At the LDA level, triclinic C20H18N4 in P-1 (remark: doubtful: it includes the strain energy of another functional's geometry) shows an energy of formation of -0.03 eV/atom.
At the optB88-vdW level, cubic Mn2Ir intermetallic in Fd-3m (remark: doubtful: it includes the strain energy of another functional's geometry) shows an energy of formation of -0.06 eV/atom.
At the vdW-DF level, monoclinic Ba3Ga4Pb2 intermetallic in C2/m (remark: doubtful: it includes the strain energy of another functional's geometry) shows an energy of formation of -0.54 eV/atom.
At the r²SCAN level, monoclinic La2PdPtIn2N2 in P2_1/m shows a volume of 19.7 Å³/atom.
According to AM05, La2Pd4GaAl3 in P-4m2 has an energy of formation of -0.82 eV/atom.
When C2H18CdN2O12S2 (P-1) at ambient pressure is measured, the volume is 9.09 Å³/atom (293 K, diffraction). At the r2SCAN+D3(BJ) level, triclinic C2H18CdN2O12S2 in P-1 (at 1.5 GPa) shows a volume of 8.2 Å³/atom.
According to PET-MAD-S 1.6 (machine-learned potential), Tl3Bi in P63/mmc has a volume of 34.7 Å³/atom.
At the PET-OMAD-S (machine-learned potential) level, Rb2O in Pnma (on the lattice of K2O) shows a shear modulus (Hill average) of 23.15 GPa, a Young's modulus (Hill average) of 60.79 GPa, a Poisson's ratio (Hill average) of 0.313, a longitudinal speed of sound in a polycrystal of 4.017 km/s, a transverse speed of sound in a polycrystal of 2.097 km/s and an elastic Debye temperature of 258.8 K.
At the PBEsol level, KTlCdSnS4 in I222 shows a calculated smallest direct gap of 2.340 eV.
At the B3LYP level, tetragonal magnesium mercury telluride (Mg2Hg3Te5) in I-4m2 shows a calculated band gap of 1.32 eV.
According to MACE-MPA-0 (machine-learned potential), monoclinic silver gold lead oxide (AgAuPbO2) in C2/c has a bulk modulus of 40 GPa.
According to HLE17, monoclinic Bi2GaS4I in C2/m (on the lattice of Bi2InS4I) (remark: doubtful) has a hole mass (harmonic mean over directions) of 1.046 m_e.